Simulation summary

1. Cu2Ni2Co in No. 160, ε_biax = +1% in the (0001) plane: SevenNet-l3i5 (machine-learned potential) volume per atom 11.4 A^3/atom
2. rock-salt HfN in Fm-3m: DFT (r2SCAN) DOS near E_F (about ±0.2 eV) 0.296 states/eV per atom, average Fermi velocity 11.13 10⁵ m/s, VRH shear modulus G 169.0 GPa, Young's modulus (Voigt–Reuss–Hill average) 425.1 GPa, elastic modulus C11 633.0 GPa, elastic modulus C12 121.7 GPa [expt.: shear modulus = 202 GPa (cubic), Young's modulus = 420 GPa (ceramic, 298 K, stoichiometric, porosity unknown), C11 = 679 GPa (rock salt), C12 = 119 GPa (rock salt)]
3. AlBP2 in No. 156, fixed GaBP2 cell: hybrid DFT (HSE06) theoretical band gap E_g 1.25 eV
4. Bi3Sn2Ag3Au7 in No. 156, at 1.5 gigapascals: PET-OMat-S (machine-learned potential) volume per atom 23.2 A^3/atom
5. Sc2SeTe2, sheet, +3% uniaxial strain in its plane, at right angles to a shortest lattice vector, other dimensions held: hybrid DFT (HSE06) theoretical minimum direct energy gap 1.950 eV
6. Zn2SnCdO4 in No. 44: PBE+D3(BJ) CBM effective mass 0.56 m_e
7. AgCs2SbCl6 double perovskite in No. 225, +5.4% [110]/[001] shear strain: DFT (PBEsol) (remark: without LO-TO splitting) maximum zone-center phonon frequency (no LO-TO splitting) 269 1/cm [expt.: unstrained AgCs2SbCl6 (Fm-3m): highest zone-centre phonon = 288 cm⁻¹ (powder, Raman)]
8. Mo3WS8 in No. 187, (0001)-plane biaxial strain: +1%, cell clamped out of plane: PBE0@PBE theoretical band gap E_g 1.91 eV
9. NiTiLa2O6 in No. 123: LDA+U (remark: doubtful) net spin moment 0.19 μB/atom
10. hcp Rh in No. 194: MEAM (force field) softest optical mode frequency at q = 0 (negative if unstable) 171.3 1/cm
11. InGaAl2O6 in R3, +1.5% uniaxial strain along [11-20]: DFT (PBE) length of lattice vector a 5.068 Å, unit-cell parameter c 13.45 Å, crystal density 5.512 g/cm^3, mean nearest-neighbour (NN) spacing 1.928 Å, shortest Ga–neighbor distance in the first coordination shell 1.974 Å, d_max from Ga to its first coordination shell 2.114 Å
12. Al2Ni3Ti3 in No. 6, uniaxial strain ∥ [001]: +2%, transverse dimensions constant: DFT (PBEsol) mean nearest-neighbour (NN) spacing 2.503 Å, shortest Ti–neighbor distance in the first coordination shell 2.484 Å, d_max from Ti to its first coordination shell 3.131 Å
13. MnClI, sheet: DFT (PBEsol) (remark: not the ground state) largest on-site spin moment 4.377 μ_B
14. W3MoO12 in P4mm, at 16 GPa: SevenNet-0 (machine-learned potential) volume per atom 13.5 A^3/atom
15. SnTiO4 in No. 31: DFT (PBEsol) length of lattice vector a 3.077 Å, lattice constant b 9.392 Å, unit-cell parameter c 4.685 Å, crystal density 5.656 g/cm^3, mean nearest-neighbour (NN) spacing 1.990 Å
16. WTi4C5 in R-3m, +3% biaxial strain in the (10-10) plane, other dimensions held: DFT (PBE) DOS near E_F (about ±0.2 eV) 0.250 states/eV per atom, E_strain 35.45 meV atom⁻¹, mean in-plane stress σ_∥ (positive = tensile) 17.41 GPa